formula  symmetry  system  method  remark  result  lab value
CaSn3O4  -  sheet, +2% biaxial strain in its plane  PBEsol+D3(BJ)  -  energy relative to the unstrained cell 5.417 meV/atom; mean in-plane stress, positive in tension 1.079 N/m  -
rhombohedral CeLaH4  R-3m  -  DFT (PBEsol)  -  lattice constant a 3.875 Å; lattice constant c 19.06 Å; density 5.691 g/cm³; mean distance to the nearest neighbour 2.348 Å  -
orthorhombic Mg2Cd2SSeTe2  Pmm2  (001) biaxial strain, ε = +0.5%  DFT (PBEsol)  -  theoretical band gap 1.1 eV  -
cubic lead hafnate  -  -  revPBE  doubtful  hole mass (harmonic mean over directions) 1.699 m_e  -
TiSn2PtS8  P2/m  -2.25% uniaxial strain along [100]  PBE+D3(BJ)  -  volume 20 Å³/atom  -
trigonal WMoSSe3  P3m1  (0001) plane strained biaxially by +3%, remaining dimensions unchanged  HSE06@PBE  -  theoretical band gap 0.8 eV  -
trigonal ScAlN2  P3m1  at 5 gigapascals  HSEsol  -  theoretical band gap 4.6 eV  -
rhombohedral Nb4Se3  R-3m  -  DFT (PBEsol)  -  density of states within about 0.2 eV of the Fermi level 0.799 states/eV per atom  -
TiNiSi  F-43m  +0.8% uniaxial strain along [111]  DFT (PBE)  -  theoretical band gap 0.7 eV  -
V3PdCu3Mg  P4mm  -  PET-MAD-S 1.6 (machine-learned potential)  -  shear modulus (Hill average) 47.40 GPa; Young's modulus (Hill average) 126.4 GPa; elastic constant C11 162.2 GPa; elastic constant C12 112.0 GPa; elastic constant C13 111.5 GPa; elastic constant C33 145.7 GPa  -
CdZnSSe  Pmm2  at 0.5 GPa  GLLB-SC  -  electron effective mass 0.14 m_e  -
hexagonal molybdenum phosphide (MoP)  P-6m2  at 10 gigapascals  WC  -  theoretical band gap 0.0 eV  MoP (P-6m2) at ambient pressure: band gap = 0 eV (a metal, no gap)
arsenic trisulfide (As2S3)  -  2D sheet  DFT (PBE)  -  mean distance to the nearest neighbour 2.323 Å; height between the outermost atoms 6.143 Å; lattice constant a 3.581 Å; lattice constant b 9.194 Å; mean distance from the S site to its first shell of neighbours 2.507 Å  -
monoclinic Ga4P3F3  C2  -  PET-MAD-S 1.6 (machine-learned potential)  without LO-TO splitting  highest zone-center phonon 454 cm-1  -
monoclinic VPtTe4  C2/m  -  PBE+D3(BJ)  -  theoretical band gap 0.0 eV  -
rhombohedral Hf4Zr3N7  R-3m  under +1.5% shear between [0001] and [1-100]  PET-OMAD-S (machine-learned potential)  -  energy relative to the unstrained cell 1.542 meV/atom; shear stress 2.855 GPa  -
manganese aluminum boride MAB phase  -  uniaxial strain ∥ [100]: +1%  WC  -  density of states within about 0.2 eV of the Fermi level 0.543 states/eV per atom; spin polarisation near the Fermi level 24.79 %; largest spin moment on one atom 0.370 μB  unstrained Mn2AlB2 (Cmmm): ordered moment = 0.71 μB (for Mn, 1.6 K, neutron powder diffraction)
tetragonal HfZrSi2O8  I-4m2  (001) biaxial strain, ε = -4.5%  DFT (PBEsol)  -  strain normal to the (001) plane 3.597 %  -
monoclinic W2Mo5CrN8  Pm  -  DFT (PBEsol)  -  density of states within about 0.4 eV of the Fermi level 0.435 states/eV per atom  -
orthorhombic Co4HfNbSi4  Cmmm  -  DFT (PBEsol)  doubtful: it includes the strain energy of another functional's geometry  formation energy -0.7 eV/atom  -
tetragonal CsKSn2Br6  P4/mmm  -  SevenNet-l3i5 (machine-learned potential)  -  volume 40 Å³/atom  -
monoclinic KMo2Mn2O10  C2/m  -  PBE+U  -  magnetic moment 0.5 μB/atom  -
rhombohedral BaPbF2Cl2  R-3m  -  PET-MAD-S 1.6 (machine-learned potential)  -  elastic constant C44 11.55 GPa  -
γ-MoC  P-6m2  -  DFT-LDA  -  formation energy -0.2 eV/atom  formation enthalpy = -8.4 kJ/mol (simple hexagonal, 298 K)